Calculated properties

orthorhombic SrOs$_{2}$O$_{6}$ (Pmma, orthorhombic) was studied in r²SCAN, where its mean atomic volume equals 12.8 Å3/atom.
Within GGA-PBE, rhombohedral Na$_{2}$SnTeO$_{6}$ (R3, rhombohedral) is found to have a mean atomic volume of 13.7 Å3/atom. Experimentally, Na2SnTeO6 (P21/c) has a volume of 11.35 Å³/atom (diffraction).
Within GGA-PBE, TlBr (F-43m) is found to have a mean atomic volume of 52.8 Å3/atom. In the lab, TlBr (Pm-3m) shows a volume of 31.52 Å³/atom (diffraction).
monoclinic LaNb$_{3}$O$_{6}$ (Cm, monoclinic) was studied in r²SCAN, where its mean atomic volume equals 13.7 Å3/atom.
Within GGA-PBE, tetragonal La$_{2}$Pd$_{2}$Cd (P4/mbm, tetragonal) is found to have a mean atomic volume of 25.1 Å3/atom.
orthorhombic Ba$_{2}$PdP$_{2}$ (Immm, orthorhombic) was studied in r²SCAN, where its mean atomic volume equals 25.8 Å3/atom.
tetragonal CsMn(CN)$_{3}$ (I4/mmm, tetragonal) was studied in r²SCAN+rVV10, where its mean atomic volume equals 16.6 Å3/atom. When CsMn(CN)3 (Fm-3m) is measured, the volume is 18.64 Å³/atom (293 K, diffraction).
rhombohedral Li$_{2}$SrZnN$_{2}$ (R$\bar{3}$m, rhombohedral) was studied in r²SCAN, where its mean atomic volume equals 13.9 Å3/atom.
orthorhombic Li$_{7}$Ag (Cmmm, orthorhombic) was studied in r²SCAN, where its mean atomic volume equals 18.4 Å3/atom.
Within r²SCAN, orthorhombic HfTa$_{2}$O$_{6}$F$_{2}$ (Cmm2, orthorhombic) is found to have a mean atomic volume of 12.6 Å3/atom.
MgZrGe (P4/nmm) was studied in r²SCAN, where its mean atomic volume equals 19.1 Å3/atom.
hexagonal Zr$_{3}$Pt$_{3}$Al$_{2}$ (P6$_{3}$/mcm, hexagonal) was studied in r²SCAN, where its mean atomic volume equals 18.0 Å3/atom.